In the lab, FeGe (P213) shows a volume of 12.89 Å³/atom (diffraction). hexagonal iron germanide was studied in GGA-PBEsol, where its volume per atom equals 13.8 A^3/atom.
When unstrained MgIn (P4/mmm) is measured, the volume is 23.03 Å³/atom (diffraction). tetragonal MgIn intermetallic (P4/mmm) (+2% biaxial strain in the (110) plane) was studied in GGA-PBE, where its volume per atom equals 24.2 A^3/atom.